DFT results

According to r2SCAN+rVV10, PuBr3-type neodymium tribromide has an average volume per atom of 29.8 Å3/atom.

At the rev-vdW-DF2 level, TiOF$_{2}$ (titanyl fluoride) (P4mm) shows an average volume per atom of 14.5 Å3/atom.

Experiment gives BaSi2 (P6/mmm) a volume of 26.87 Å³/atom (diffraction). According to r2SCAN, BaSi$_{2}$ (barium silicide) (P6/mmm) has an average volume per atom of 25.2 Å3/atom.

Experiment gives Sc2O3 (Ia-3) a volume of 11.89 Å³/atom (296 K, diffraction). According to r2SCAN+rVV10, Sc$_{2}$O$_{3}$ (scandium sesquioxide) (R-3c) has an average volume per atom of 11.6 Å3/atom.

Experimentally, KNi2Se2 (I4/mmm) has a volume of 20.49 Å³/atom (300 K, diffraction). At the r2SCAN level, ThCr2Si2-type KNi2Se2 (I4/mmm) shows an average volume per atom of 20.2 Å3/atom.

At the PBEsol level, SrMgBiH (R-3m) shows an average volume per atom of 25.9 Å3/atom.

According to PBE, Mn$_{2}$IrPt (P4/mmm) has an average volume per atom of 14.0 Å3/atom.

At the r2SCAN+rVV10 level, TiGe$_{2}$SiO$_{8}$ (C2) shows an average volume per atom of 14.7 Å3/atom.

According to r2SCAN+rVV10, LiBeF$_{3}$ (lithium trifluoroberyllate) (R-3) has an average volume per atom of 11.9 Å3/atom.

According to r2SCAN+D4, GaNH$_{2}$ (P3m1) has an average volume per atom of 10.5 Å3/atom.

At the vdW-DF-cx level, SrPb2Cl6 (P31m) shows an average volume per atom of 25.1 Å3/atom.

According to r2SCAN+rVV10, Tl$_{2}$CdInTe$_{5}$ (Imm2) has an average volume per atom of 34.5 Å3/atom.